Q: What does PBEsol give for YInTeSe (R3m, no. 160)?
A: The unit cell dimension a is 4.192 Å, the unit cell dimension c is 23.34 Å, the ρ is 5.754 g/cm³, the average nearest-neighbour interatomic distance is 3.009 Å and the separation of the closest pair of atoms is 2.853 Å.

Q: What does PBE give for L12 LaSn3?
A: The density of states within about 0.2 eV of the Fermi energy is 0.619 states/eV per atom.

Q: What does PBE give for hexagonal YPdAl (P-62m)?
A: The unit cell dimension a is 7.171 Å, the unit cell dimension c is 4.061 Å, the ρ is 6.123 g/cm³, the average nearest-neighbour interatomic distance is 2.787 Å and the average distance between Pd and its 9 nearest neighbours is 2.858 Å.
Experiment gives YPdAl (P-62m) a = 7.22, c = 3.943 Å (300 K, X-ray powder diffraction).

Q: What does PBEsol give for SiO2 (Pna21)?
A: The average volume per atom is 15.1 Å³ per atom.
Experimentally, SiO2 (P3121) has a volume of 12.62 Å³/atom (diffraction).

Task: estimate the PBEsol result for Al2SbP (P-4m2, no. 115).
Answer: harmonic mean of the directional hole effective masses 0.236 m_e, Γ-point frequency of the computational cell's topmost phonon branch 385.2 cm^-1 and mixing enthalpy with respect to F-43m AlSb and F-43m AlP 66.93 meV atom⁻¹

Task: estimate the r2SCAN+D3(BJ) result for a 2D sheet of ZrMo2O8 (P-3m1, no. 164) (1 layer).
Answer: theoretical smallest direct gap 3.810 eV

Q: What does PBE+D3 give for a substitutional nitrogen impurity at the oxygen site (N_O) (site 4 of 4) in CdZn3O4 (R3m, no. 160) (25% N) (remark: doubtful)?
A: The net spin magnetic moment per cell is 0.134 μB and the maximum local spin moment is 0.055 μB.

Q: What does rev-vdW-DF2 give for Mg3PbO4 (I4mm, no. 107)?
A: The electron band mass is 0.99 m_e.

Task: estimate the PBE result for MgYRu (010) (Cmcm, no. 63) (4.5 Å film).
Answer: workfunction 3.44 eV

Task: estimate the optB88-vdW result for a 2D sheet of SiSSe (P3m1, no. 156) (1 layer).
Answer: energy of cleavage 0.35 J/m2

Q: What does PBEsol give for RbPb2AsBr2 (11-20) (P-6m2, no. 187) (4.3 Å film)?
A: The γ_surf is 0.23 J/m2.

Task: estimate the vdW-DF-cx result for O'3-NaNiO2 (100) (C2/m, no. 12) (7.5 Å film) (remark: doubtful).
Answer: density of states within about 0.2 eV of the Fermi energy 0.360 states/eV per atom and DOS spin polarization near E_F -51.24 %

Task: estimate the r2SCAN+D3(BJ) result for the (11-20) surface of Al2CS (P3m1) (8.6 Å film) (remark: doubtful: it includes the strain energy of another functional's geometry).
Answer: γ_surf 1.40 J/m2

Task: estimate the revPBE result for CaCo2P2 (100) (I4/mmm, no. 139) (3.9 Å film).
Answer: maximum local spin moment 0.000 μB

Q: What does HSE06 give for MgPbO3 (R3c, no. 161)?
A: The theoretical band gap is 2.06 eV.

Q: What does PBE give for a neutral tungsten antisite on the molybdenum site (W_Mo) (site 2 of 3) in WMo3S6Se2 (P3m1, no. 156) (36-atom cell, from the pure elements) (remark: doubtful: it includes the strain energy of another functional's geometry)?
A: The defect formation enthalpy ΔH_f is 0.09 eV.

Q: What does PBEsol give for a substitutional silver impurity at the ruthenium site (Ag_Ru) in CsCl-type AlRu (1 in 16) (remark: doubtful)?
A: The density of states within about 0.4 eV of the Fermi energy is 0.658 states/eV per atom.

Q: What does LDA give for GeTiO3 (R-3, no. 148)?
A: The theoretical band gap is 1.02 eV.

Q: What does PBE give for the (010) surface of InGaAsP (Pmc21) (14.3 Å film)?
A: The ionization potential (IP) is 4.82 eV.

Task: estimate the r2SCAN result for the (001) surface of FeB-type YNi (Pnma) (8.1 Å film).
Answer: workfunction 3.12 eV

Q: What does PBE+D3 give for wurtzite GaAs (11-20) (6.0 Å film)?
A: The ionization potential (IP) is 5.30 eV.
Experimentally, GaAs (F-43m) has an ionisation energy of 5.5 eV (sum of gap and electron affinity).

Task: estimate the PW91 result for gray tin (Sn).
Answer: density of states within about 0.2 eV of the Fermi energy 0.077 states/eV per atom

Task: estimate the PBEsol result for a substitutional tungsten impurity at the niobium site (W_Nb) in Li2NbAsO6 (R3, no. 146) (1 in 4) (remark: doubtful: the moment doesn't fit the electron count, so bands are partly filled on this k-mesh).
Answer: net spin magnetic moment per cell 0.779 μB and maximum local spin moment 0.319 μB

Task: estimate the PBEsol result for Ga2NP (P3m1, no. 156).
Answer: heat of formation -0.23 eV per atom

Q: What does PBE give for marcasite-type NiSb2 (001) (7.8 Å film)?
A: The γ_surf is 0.83 J/m2.

Task: estimate the PBE result for CaF2-type CoSi2 (111) (15.5 Å film).
Answer: density of states within about 0.2 eV of the Fermi energy 0.477 states/eV per atom

Task: estimate the LDA result for HfTiGeSi3 (C2).
Answer: density of states within about 0.2 eV of the Fermi energy 0.339 states/eV per atom

Task: estimate the LDA result for a substitutional germanium impurity at the aluminum site (Ge_Al) in AlIn3N4 (P-43m, no. 215) (1 in 4) (remark: doubtful: it includes the strain energy of another functional's geometry).
Answer: energy of substitution 2.49 eV

Q: What does SevenNet-0+D3(BJ) (machine-learned potential) give for InGaSSe (R3m)?
A: The average volume per atom is 25.5 Å³ per atom.

Task: estimate the MACE-MPA-0 (machine-learned potential) result for a substitutional gallium impurity at the tin site (Ga_Sn) (site 2 of 2) in SnSi2Ge3 (P1, no. 1) (1 in 4).
Answer: energy of substitution -0.25 eV

Q: What does PBE give for WMoSi4 (Cmmm)?
A: The heat of formation is -0.41 eV per atom.

Task: estimate the r2SCAN result for CdHgZnS3 (P3m1, no. 156).
Answer: unit cell dimension a 4.039 Å and unit cell dimension c 20.07 Å